DFT results

crystal	space group	system	experimental value	functional	result
MgCd3ZnTe5	R3m	(11-20) surface, 9.0 Å film	-	GGA-PBEsol	mean nearest-neighbour (NN) spacing 2.714 Å; film thickness (nucleus to nucleus) 7.434 Å; shortest interatomic distance 2.581 Å
Mg4AsBr3Cl2	P31m, trigonal	substitutional Te impurity at the Br site (Te_Br), substitution level 1/9	-	LAK	net spin magnetization integrated over the cell 1 Bohr magnetons; highest spin moment of any atom 0.477 Bohr magnetons
In2CuAgS4	I-4, tetragonal	(100) facet, 5.6-Å-thick slab	-	HSE	IP 5.68 eV
Pd3PtNi2Si3	Amm2, orthorhombic	-	-	GGA-PBEsol	density of states N(E) averaged over approximately EF ± 0.4 eV 0.258 states/eV per atom; alloy formation enthalpy from the Amm2 parent compounds PtPdSi and NiPdSi 24.66 meV atom⁻¹
TiHfN2	Pmmn, orthorhombic	(001) facet, 12.5-Å-thick slab	-	GGA-PBE	WF 3.64 eV
MoTaN2	P-6, hexagonal	substitutional W impurity at the Mo site (W_Mo) (site 2 of 3), substitution level 1/9	-	GGA-PBEsol	density of states N(E) averaged over approximately EF ± 0.4 eV 0.495 states/eV per atom
hexagonal-diamond germanium	P63/mmc, hexagonal	(10-10) facet, 10.4 Å film with H-terminated surfaces	-	GGA-PBE	IP 4.29 eV
ferroelectric LN	R3c, rhombohedral	(11-20) facet, 7.8-Å-thick slab	bulk LiNbO3 (R3c): smallest direct gap 4.12 eV (optical absorption)	GGA-PBE	calculated smallest valence-to-conduction band gap at the same k-point 3.085 eV
Ag2PdSn	Pmn21	-	-	PET-MAD-S 1.6 (machine-learned potential)	min. optical phonon freq. at Γ (imag. as negative) 58.69 1/cm
zinc-blende SiGe	-	(110) facet, 9.9 Å film with H-terminated surfaces	-	GLLB-SC	calculated smallest valence-to-conduction band gap at the same k-point 1.753 eV
M'-YTaO4	P2/c	Hf substituting for Ta, 1 in 4	-	LDA	net spin magnetization integrated over the cell 0.934 Bohr magnetons; highest spin moment of any atom 0.176 Bohr magnetons
WGeSi	I4mm, tetragonal	(100) facet, 4.9-Å-thick slab	-	LDA	WF 4.83 eV